DFT results

## monoclinic Pt3CoGe4 (space group #6)
PBEsol results
bulk modulus: 172 GPa

## monoclinic Ba2BiSbO6 (space group #8)
HSE06 results
calculated band gap: 1.29 eV

## ZrPt2In (space group P4/mmm)
PET-OMAD-S (machine-learned potential) results
volume: 17.8 Å³ per atom

## orthorhombic CrMnAs2 (space group #31), +1% biaxial (100) strain at constant perpendicular cell length
HSEsol results
remark: doubtful: it relaxed to a cell whose proportions differ from the given one's by over 8%
density of states within about 0.2 eV of the Fermi level: 0.243 states/eV per atom
spin polarisation near the Fermi level: 83.17 %
largest spin moment on one atom: 4.113 μB
energy relative to the unstrained cell: 2.259 meV/atom
mean in-plane stress, positive in tension: 2.058 GPa

## orthorhombic MoTlO4 (space group #65)
r2SCAN results
density of states within about 0.2 eV of the Fermi level: 0.057 states/eV per atom
spin polarisation near the Fermi level: 90.69 %
shear modulus (Hill average): 59.91 GPa
Young's modulus (Hill average): 161.3 GPa
largest spin moment on one atom: 0.883 μB
Poisson's ratio (Hill average): 0.346

## hexagonal WTaS4 (space group #187)
LDA results
formation energy: -1.13 eV per atom

## tetragonal Sr4Zn8SnGeSi6 (space group #121)
r2SCAN results
lattice constant a: 6.130 Å
lattice constant c: 21.16 Å
density: 5.150 g/cm³
mean distance to the nearest neighbour: 2.663 Å
shortest distance from Zn to its first shell of neighbours: 2.429 Å
longest distance from Zn to its first shell of neighbours: 2.698 Å

## tetragonal YGa2 (space group #141)
LDA results
formation energy: -0.75 eV per atom
lab value: YGa2 (P6/mmm): formation enthalpy = -204 kJ/mol, or -0.706 eV per atom (give or take 0.024, by direct synthesis calorimetry)